Calculated properties

| Formula | Space group | System | Functional | Remark | Highest zone-center phonon [cm⁻¹] | experiment |
|---|---|---|---|---|---|---|
| Zn3CoN | P4/mmm | +2% uniaxial strain along [001], other dimensions held | PBEsol | without LO-TO splitting | 674 | - |
| Eu-La-Pt-Zn compound EuLaPt2Zn2 | P-3m1, trigonal | - | PBEsol | without LO-TO splitting | 199 | - |
| HfTiZn2 | P4mm | - | PET-MAD-S 1.6 (machine-learned potential) | without LO-TO splitting | 221 | - |
| Rb4HIBr2 | P2/m, monoclinic | - | r²SCAN | without LO-TO splitting | 385 | - |
| HfZr2PbO8 | I-42m | - | r²SCAN | without LO-TO splitting | 687 | - |
| In2TeS | Pmn21 | +2.4% uniaxial strain along [001] | PBEsol | without LO-TO splitting | 268 | - |
| tetragonal hafnium(IV) oxide | - | - | PBEsol | without LO-TO splitting | 665 | HfO2 (P21/c): highest zone-centre phonon 773 cm⁻¹ (Raman scattering) |
| Ti-Ta-Nb compound TiTa2Nb3 | P4/mmm, tetragonal | uniaxial [110] strain of +1.5% | HSE06 | without LO-TO splitting | 203 | - |
| Ag-Ga compound Ag3Ga | Pm-3m, cubic | under biaxial strain of -1.6% in the (111) plane | HSE06 | without LO-TO splitting | 171 | - |
| Sr-Pb-Bi compound SrPb2Bi | P4/mmm, tetragonal | under biaxial strain of -1.6% in the (110) plane | vdW-DF-C09 | doubtful: the differences between the cells may be largely numerical noise or rounding; without LO-TO splitting | 140 | - |
| potassium rubidium indium antimonide K3RbIn2Sb2 | Pm, monoclinic | - | r²SCAN | without LO-TO splitting | 178 | - |
| germanium disulphide (GeS2) | Fdd2, orthorhombic | uniaxial [010] strain of +0.8% | PET-OMAD-S (machine-learned potential) | without LO-TO splitting | 423 | - |